DFT results

r2SCAN predicts that intermetallic TaSn (space group #191) has a N(E) within ~0.2 eV of E_F of 0.515 states/eV per atom, a ħω_p (directional average) of 3.421 eV, a Drude plasma frequency for light polarized in the basal plane of 3.887 eV, an ω_p ∥ c of 2.211 eV, a product of resistivity and electron mean free path, averaged over directions of 20.36 10⁻¹⁶ Ω m² and a basal-plane resistivity scaling figure of merit (ρ_0λ) of 15.62 10⁻¹⁶ Ω m².
r2SCAN predicts that iron monoboride (space group #187) ((11-20) in-plane biaxial strain of +2.25%) has an atomic volume of 8 Å³ per atom. Experiment gives unstrained FeB (Pnma) a volume of 8.23 Å³/atom (300 K, diffraction).